Calculated properties

W2Mo2STe7 (#156), Sn on the W site (next to 6 Te), 1 in 6
functional: DFT-PBEsol
remark: doubtful: the moment doesn't fit the electron count, so bands are partly filled on this k-mesh
calculated electronic gap between occupied and empty levels: 0.000 eV

MgAgBi(001) slab (#129), 13.7 Å film
functional: EV93
DOS within ~0.2 eV of EF: 0.223 states/eV per atom

CaZn3Ga (I4mm), (100) surface, 6.3 Å film
functional: DFT (r2SCAN)
surface energy per unit area: 1.1 J m⁻²

CdZnO2(010) slab (#33), 10.3 Å film
functional: DFT (r2SCAN)
surface energy per unit area: 1.0 J m⁻²

KLiS(11-20) slab (#194), 6.2 Å film
functional: r²SCAN+D3(BJ)-ATM
surface energy per unit area: 0.7 J m⁻²

InGa3As3Sb (#160)
functional: DFT (r2SCAN)
DOS within ~0.4 eV of EF: 0.069 states/eV per atom

TiMoMn4 (#216), Cu on the Mn site, 1 in 16
functional: optB86b-vdW
DOS within ~0.4 eV of EF: 1.351 states/eV per atom

In6Al2As7Sb (#156)
functional: PET-OMat-S (machine-learned potential)
c44: 21.96 GPa
νH: 0.283
theoretical Vickers hardness (Hv, empirical model): 3.727 GPa

La6P5S (#12), neutral vacancy on the La sublattice (site 2 of 2), 36-atom cell
functional: hybrid DFT (HSE06)
DOS within ~0.4 eV of EF: 0.080 states/eV per atom

MgLaIrSi2 (I-4m2)
functional: DFT-PBEsol
c33: 215.0 GPa
c44: 88.29 GPa
νH: 0.261
longitudinal sound speed in the polycrystalline material: 5.351 km/s
transverse acoustic velocity vT in polycrystalline form: 3.043 km/s
elastic Debye temperature θD: 382.4 K

Al4SnSiTe2 (#82)
functional: DFT (r2SCAN)
volume: 28 Å^3/atom

RaAg2SiS4 (#23)
functional: HSE12s
median optical transition energy E_med: 7.031 eV

Ge4C, thin (11-20)-oriented layer, about 7 Å thick ({110} on the underlying cubic axes), with Sn for the outermost Ge
functional: DFT (r2SCAN)
work function Φ: 4.4 eV

NbMo3S2Se6 (#187), I on the Se site (site 3 of 3), 1 in 18
functional: DFT (r2SCAN)
remark: doubtful: it includes the strain energy of another functional's geometry
energy of substitution: 1.8 eV

Fe3O4 (#38), Ga on the Fe site (site 1 of 2), 1 in 18
functional: DFT-PBEsol
remark: doubtful: the cell isn't fully relaxed
DOS within ~0.4 eV of EF: 0.517 states/eV per atom
DOS spin polarization near EF: -8.82 %
total spin magnetic moment of the cell: 5.092 μ_B
largest local spin magnetic moment μ_spin: 3.524 μ_B

B1 BaO, Mg on the Ba site, 1 in 16
functional: DFT-PBEsol
a: 5.461 Å
doped-site bond distance d_avg, averaged over the 6 nearest neighbours: 2.663 Å
relative change in volume per atom: -1.564 %

YAuCuIn, thin (110)-oriented layer, about 10 Å thick
functional: rev-vdW-DF2
remark: doubtful
DOS within ~0.2 eV of EF: 0.538 states/eV per atom

Ta3W2 (I4/mmm), Re substituting for W, 1 in 10
functional: DFT (r2SCAN)
DOS within ~0.4 eV of EF: 0.840 states/eV per atom

Sc3NiAl3Si2(10-10) slab (#189), 11.3 Å film
functional: DFT (r2SCAN)
work function Φ: 3.4 eV

MnCoGe (#63)
functional: DFT-PBEsol
DOS within ~0.4 eV of EF: 0.778 states/eV per atom
DOS spin polarization near EF: -11.18 %
largest local spin magnetic moment μ_spin: 2.477 μ_B
measured: MnCoGe (hexagonal Ni2In-type, P63/mmc): ordered moment = 2.4 μB (for Mn, NMR)

Ru (Fm-3m), (110) surface, 8.0 Å film
functional: DFT-PBEsol
work function Φ: 4.4 eV
measured: Ru (P63/mmc): work function = 4.6 eV (metallic Ru on electrode surface)

AuCu2 (I4/mmm), (110) surface, 6.5 Å film
functional: DFT (r2SCAN)
work function Φ: 4.9 eV

LaNiCu2 (R3m)
functional: r²SCAN+rVV10
volume: 18 Å^3/atom

UGeTe(100) slab (#139), 6.1 Å film
functional: DFT-PBEsol
nearest-neighbor distance averaged over all atoms: 2.878 Å
slab thickness between the outermost nuclei: 4.489 Å
shortest nearest-neighbor distance: 2.543 Å

In2AlPAs2(100) slab (#119), 6.2 Å film
functional: hybrid DFT (HSE06)
calculated lowest direct bandgap: 1.457 eV

wolframite-type ScTaO4(110) slab, 7.3 Å film
functional: hybrid DFT (HSE06)
ionization potential (IP): 7.7 eV

NbPdTe2 (P21/c)
functional: r²SCAN+D3(BJ)
average spacing between adjacent layers: 7.294 Å

TeOSe (#11), neutral vacancy on the O sublattice, 24-atom cell
functional: HSE06+D3(BJ)
calculated widest gap in the density of states around EF: 1.473 eV
calculated electronic gap between occupied and empty levels: 1.473 eV

RuIrCu, thin (101)-oriented layer, about 10 Å thick, with Ni for the outermost Cu
functional: hybrid DFT (HSE06)
work function Φ: 4.7 eV

CoRhNi2Cu3 (#11)
functional: DFT (r2SCAN)
calculated band gap Eg: 0.0 eV

RuPt (#129)
functional: HSEsol
DOS within ~0.2 eV of EF: 0.636 states/eV per atom
mean magnitude of the group velocity on the Fermi surface: 7.000 10⁵ m/s

Zr5Sn3S (P63/mcm)
functional: DFT-PBEsol
DOS within ~0.4 eV of EF: 0.505 states/eV per atom